First-principles data

CsAg2Fe2F7 (I4/mmm) was studied in PBE+U, where its volume equals 15.7 Å³/atom.

Na3PS4 (#114) (P = 6 GPa) was studied in PET-OMat-S (machine-learned potential), where its volume equals 18.5 Å³/atom. In the lab, Na3PS4 (P-421c) at ambient pressure shows a volume of 21.44 Å³/atom (300 K, diffraction).

Heusler FeCo2Si was studied in DFT (PBEsol), where its volume equals 10.8 Å³/atom.

Within PET-MAD-S 1.6 (machine-learned potential), TiNbGe2Si2 (#22) is found to have a volume of 15.1 Å³/atom.

Within DFT (PBEsol), Co2NiCu2 (#44) (under biaxial strain of +1% in the (010) plane) is found to have a volume of 10.8 Å³/atom.

Within DFT (PBE), BaCu3O4 (#65) (under biaxial strain of +1% in the (001) plane) is found to have a volume of 15.7 Å³/atom. When unstrained BaCu3O4 (Cmmm) is measured, the volume is 14.97 Å³/atom (diffraction).

CoAu2InSn (#156) was studied in SevenNet-l3i5 (machine-learned potential), where its volume equals 20.7 Å³/atom.

ordered In0.6Ga0.4Sb (#160) (under biaxial strain of -1.5% in the (0001) plane) was studied in DFT-LDA, where its volume equals 30.9 Å³/atom.

Within r2SCAN meta-GGA, La5Pb3 (#193) is found to have a volume of 35.5 Å³/atom.

Ti2Mo3Ni (#156) (P = 2.5 GPa) was studied in PET-OMAD-S (machine-learned potential), where its volume equals 14.7 Å³/atom.

AsB3O6 (C2) was studied in DFT (PBEsol), where its volume equals 10.9 Å³/atom.

Within DFT (PBEsol), calcite-type CrBO3 is found to have a volume of 8.5 Å³/atom. In experiments on CrBO3 (R-3c), the volume is 8.59 Å³/atom (diffraction).

Within DFT (PBEsol), Au3AgSn4 (#51) is found to have a volume of 22.5 Å³/atom.

Within DFT (PBEsol), Ta2O5 (Pmmn) is found to have a volume of 13.8 Å³/atom. Experimentally, Ta2O5 (Pmmm) has a volume of 12.73 Å³/atom (diffraction).

BiSbSeTe2 (#8) was studied in PET-MAD-S 1.6+D3(BJ) (machine-learned potential), where its volume equals 32.0 Å³/atom.

δ-NbN was studied in DFT (PBEsol), where its volume equals 10.6 Å³/atom. As measured, it has a volume of 10.50 Å³/atom (diffraction).

Li5PS4Cl2 (#38) was studied in DFT (PBEsol), where its volume equals 18.0 Å³/atom.

Within r2SCAN meta-GGA, fcc Ir (Fm-3m) (at 10 GPa) is found to have a volume of 13.9 Å³/atom. In experiments on Ir (Fm-3m) at ambient pressure, the volume is 14.15 Å³/atom (diffraction).

ordered Ga0.6Al0.4Sb (#160) was studied in SevenNet-0 (machine-learned potential), where its volume equals 30.2 Å³/atom.

Within PET-OMat-S (machine-learned potential), Ru2RhCo (#25) is found to have a volume of 13.1 Å³/atom.

Within PET-OMAD-S (machine-learned potential), BiTaO4 (#65) is found to have a volume of 14.1 Å³/atom. In the lab, BiTaO4 (Pnna) shows a volume of 13.72 Å³/atom (diffraction).

NaCu3O2 (R-3m) was studied in DFT (PBEsol), where its volume equals 14.3 Å³/atom.

ordered CdS0.5Se0.5 (#160) was studied in DFT-LDA, where its volume equals 25.7 Å³/atom.

ilmenite-type ZnTiO3 (R-3) (+1.2% biaxial strain in the (11-20) plane) was studied in DFT (PBEsol), where its volume equals 10.4 Å³/atom.